First-principles data

Formula; Symmetry; Case; experiment; Method; Remark; Result
rhombohedral indium sesquioxide; -; copper atom occupying an indium lattice site, 25% Cu doping; undoped In2O3 (corundum (α), R-3c): optical gap 3.7 eV; mBJ; -; "calculated largest spacing between adjacent energy levels near the Fermi level 2.020 eV; calculated HOMO-LUMO energy gap ΔEHL 2.020 eV"
Mn₂TaSi; Fm3̄m, no. 225; zinc atom occupying a silicon lattice site, 1 out of 8; -; hybrid DFT (HSE06); doubtful: it includes the strain energy of another functional's geometry; substitutional energy 1.1 eV
AgAuYMg; F4̄3m, no. 216; (110) slab, 7.3-Å-thick slab; -; HSE12+SOC; -; calculated VBM–CBM gap 0.0 eV
MnPSe₄; C2/m, no. 12; -; -; r2SCAN+rVV10; doubtful: it includes the strain energy of another functional's geometry; formation enthalpy -0.3 eV atom⁻¹
Al₇Cd₂GeAs₈S₂; Cm, no. 8; two widely spaced dopants; -; TM; doubtful; "M_tot per cell 0.170 μ_B; maximum spin magnetic moment on a single atom 0.047 μ_B"
MnLiSb; P4/nmm, no. 129; tin atom occupying an antimony lattice site, 1 out of 8; -; DFT (LDA); -; "calculated largest spacing between adjacent energy levels near the Fermi level 0.264 eV; calculated HOMO-LUMO energy gap ΔEHL 0.000 eV"
ordered W₀.₅Mo₀.₅S₂; Pc, no. 7; sheet, thickness 1 layer; W0.5Mo0.5S2 (alloy, P63/mmc): band gap 2.2 eV (1 layer, 300 K, scanning tunnelling spectroscopy); GW (G0W0@PBEsol); -; calculated VBM–CBM gap 2.8 eV
FeCa₄O₅; I4/m, no. 87; (100) slab, 7.3-Å-thick slab; -; MACE-MPA-0 (machine-learned potential); -; surface energy σ 0.9 J m⁻²
BiAu; Fm3̄m, no. 225; (110) slab, 10.3-Å-thick slab; -; hybrid DFT (HSE06); -; average DOS within approximately ±0.2 eV of the Fermi level 0.523 states/eV per atom
CrMgRbBr₆; P312, no. 149; (112̄0) slab, 6.6-Å-thick slab; -; r2SCAN+rVV10; -; maximum spin magnetic moment on a single atom 2.870 μ_B
TaB₂ (tantalum diboride); I4₁/amd, no. 141; -; TaB2 (P6/mmm): volume 8.81 Å³/atom (diffraction); DFT (r2SCAN); -; volume per atom 9 Å^3/atom
Al₂InP₃; Cc, no. 9; (010) slab, 5.9-Å-thick slab; -; HISS; -; calculated minimum direct band gap 1.563 eV
SrSiV2O8; P-3; (10-10) surface, 4.6 Å film; -; HISS; -; calculated minimum direct band gap 4.499 eV
EuNiGe3; I4mm; neutral Ni vacancy, 25-atom cell, from the pure elements; -; optPBE-vdW; doubtful: it includes the strain energy of another functional's geometry; energy of formation 1.2 eV
Co₃Si; P6₃/mmc, no. 194; tin atom occupying a silicon lattice site, 1 out of 6; -; rev-vdW-DF2; -; "average DOS within approximately ±0.4 eV of the Fermi level 1.397 states/eV per atom; spin polarisation of the electronic states near the Fermi level -47.99 %; M_tot per cell 17.75 μ_B; maximum spin magnetic moment on a single atom 1.120 μ_B"
Pd₃Co; I4/mmm, no. 139; -; Pd3Co (alloy, Fm-3m): ordered moment 2 μB (for Co, neutron diffuse scattering); DFT (r2SCAN); -; "average DOS within approximately ±0.4 eV of the Fermi level 0.959 states/eV per atom; spin polarisation of the electronic states near the Fermi level -46.10 %; maximum spin magnetic moment on a single atom 2.339 μ_B"
AgLa₂As₂S; C2/m, no. 12; -; -; DFT (r2SCAN); -; conduction-band effective mass 0.58 mₑ
FeCsS₂O₈; P3̄, no. 147; neutral sulfur vacancy defect, calculated in a cell of 36 atoms; -; DFT (LDA); not the ground state; "M_tot per cell 15 μ_B; maximum spin magnetic moment on a single atom 4.126 μ_B"
AlHf₈; I4/mmm, no. 139; -; -; PET-OMat-S (machine-learned potential); without LO-TO splitting; ω_max(Γ) 241 cm-1
Zn₂Ni₆N; Fm3̄m, no. 225; -; -; BEEF-vdW; doubtful: it includes the strain energy of another functional's geometry; formation enthalpy -0.1 eV atom⁻¹
HfNH; F-43m; -; -; hybrid DFT (HSE06); -; formation enthalpy -1.3 eV atom⁻¹
BiCuSr; P6₃/mmc, no. 194; (112̄0) slab, 6.9-Å-thick slab; -; HSE12; -; calculated VBM–CBM gap 0.7 eV
K2AuIBr4; C2/m; -; -; DFT (r2SCAN); doubtful; mh* (harmonic average over directions) 0.227 mₑ
Pb₄MgS₂Se₃; R3m, no. 160; (112̄0) slab, 6.2-Å-thick slab; -; TASK; doubtful: the cells may differ in a second way, such as a distortion that only some of them made, so their differences needn't come from the stated change; valence band maximum below the vacuum level 4.6 eV